Simulation summary

At the PET-OMat-S (machine-learned potential) level, tetragonal ScHfCo$_{2}$ (space group P4/mmm, #123) (P4/mmm atomic arrangement with 67% mixed pairs) shows a formation energy from the elements of -0.40 eV atom⁻¹.
According to LDA, rhombohedral ZnSc$_{2}$TiO$_{6}$ (space group R3, #146) has a hole eff. mass (directional harmonic avg.) of 1.570 m0.
At the PBEsol level, rhombohedral Be$_{3}$MnAu$_{3}$Hg (space group R3, #146) shows an a-axis lattice constant of 7.081 Å, a unit-cell edge length c of 7.729 Å, a volumetric mass density of 12.96 g/cm^3, a mean nearest-neighbor separation of 2.437 Å, a minimum distance from Be to its nearest neighbors of 2.367 Å and a distance from Be to its farthest first-shell neighbor of 2.789 Å.
At the PBE level, orthorhombic TiGeO$_{4}$ (space group Cmmm, #65) (-2% biaxial strain parallel to (100)) shows an average volume per atom of 9.9 Å^3/atom.
At the PET-MAD-S 1.6 (machine-learned potential) level, orthorhombic ordered PbZr$_{0.5}$Ti$_{0.5}$O$_{3}$ (space group Pmm2, #25) shows an average volume per atom of 13.8 Å^3/atom.
According to PBE+D3(BJ), Se (space group P3121) (-1.6% biaxial strain in the (0001) plane) has an a-axis lattice constant of 3.997 Å, a unit-cell edge length c of 5.180 Å, a volumetric mass density of 5.490 g/cm^3, a mean nearest-neighbor separation of 2.453 Å, a minimum distance from Se to its nearest neighbors of 2.453 Å and a distance from Se to its farthest first-shell neighbor of 2.453 Å. In the lab, unstrained Se (P3121) shows a = 4.366, c = 4.954 Å (powder, X-ray diffraction reference card). In the lab, unstrained Se (metallic, P3121) shows a density of 4.79 g/cm³ (298 K).
According to PBE, monoclinic hafnium oxide (+1.2% biaxial strain parallel to (001)) has an electron effective mass m* of 1.39 m0.
According to PBEsol, MnFeNi2 (space group Pmmm) (+0.75% biaxial strain in the (010) plane) has an a-axis lattice constant of 2.495 Å, a b lattice parameter of 3.508 Å, a unit-cell edge length c of 4.986 Å, a volumetric mass density of 8.680 g/cm^3, a mean nearest-neighbor separation of 2.471 Å and a minimum distance from Fe to its nearest neighbors of 2.478 Å.